DFT results

## CsLiI2 in P4/nmm
GGA-PBEsol results
mean atomic volume: 39.8 Å^3/atom

## Cs2Li2Cd2Se3S in C2, No. 5
r²SCAN results
density: 4.571 g/cm³
average nearest-neighbor distance: 2.827 Å
unit-cell edge length a: 6.178 Å
unit-cell parameter b: 14.72 Å
c-axis length: 6.179 Å
interaxial angle β in the conventional cell: 90.23 deg

## Ag5In in R32, No. 155
PET-MAD-S 1.6 (machine-learned potential) results
C44: 23.96 GPa
VRH Poisson's ratio: 0.344
longitudinal wave velocity of the polycrystalline aggregate: 3.375 km s⁻¹
transverse wave speed cT in a polycrystalline solid: 1.644 km s⁻¹
Debye temperature from elastic constants: 209.5 K

## Cs2KAlH6 in Fm-3m, No. 225
PET-OMAD-S (machine-learned potential) results
mean atomic volume: 16.6 Å^3/atom

## CaYAgS3 in C2/m, No. 12
r²SCAN results
electron band mass: 0.44 m₀

## Mn3Rh in Pm-3m, No. 221, +2.25% biaxial strain in the (001) plane
MACE-MPA-0 (machine-learned potential) results
frequency of the lowest Γ-point optical mode (negative values denote imaginary frequencies): 115.9 cm^-1

## In in I4/mmm, No. 139, +2% uniaxial strain along [001], other dimensions held
HSE results
D(E) averaged from about 0.2 eV below to about 0.2 eV above EF: 0.371 states/eV per atom
Fermi velocity averaged over the Fermi surface: 17.50 10⁵ m/s

## Mg2CdO3 in P-3m1, at 6 GPa
r²SCAN results
frequency of the lowest Γ-point optical mode (negative values denote imaginary frequencies): 141.6 cm^-1
direction-averaged lattice contribution to the thermal conductivity at 300 K: 14.06 W/(m·K)
κph(300 K) perpendicular to the c axis: 15.43 W/(m·K)
isotopically pure lattice thermal conductivity κ_pure at 300 K, averaged over x, y and z: 14.68 W/(m·K)

## MnFeAl2 in Fm-3m
MS1 results
total magnetic moment per atom: 1.38 μB per atom
experiment: MnFeAl2 (alloy, Pm-3m): saturation moment per atom = 0.4725 μB (5 K, vibrating sample magnetometry)

## TaWSe3Te in P3m1, No. 156
HSE06+D3(BJ) results
calculated energy band gap: 0.00 eV

## CdRhPdZn in F-43m, No. 216
r2SCAN+rVV10 results
D(E) averaged from about 0.2 eV below to about 0.2 eV above EF: 0.211 states/eV per atom
Fermi velocity averaged over the Fermi surface: 8.384 10⁵ m/s

## HgZn4SSe4 in R3m, No. 160, +0.5% biaxial strain in the (10-10) plane
Stillinger-Weber (force field) results
mean atomic volume: 23.3 Å^3/atom

## HfNbPd in P4/nmm, No. 129
HSE results
mean atomic volume: 18.2 Å^3/atom

## CuPbF6 in R-3, No. 148
r²SCAN results
formation energy per atom: -1.97 eV/atom

## Cd6Te3S2Se in Cm, No. 8
r2SCAN50 results
remark: doubtful: it includes the strain energy of another functional's geometry
excess enthalpy over a mechanical mixture of P31m Cd6S5Se and P31m Cd6Te5Se: 18.97 meV per atom

## Al3PAs2 in I-4m2, No. 119
r²SCAN results
unit-cell edge length a: 3.967 Å
c-axis length: 16.81 Å
density: 3.287 g/cm³
average nearest-neighbor distance: 2.419 Å
shortest center-to-vertex distance in the As coordination polyhedron: 2.446 Å
longest As bond length in the first coordination shell: 2.447 Å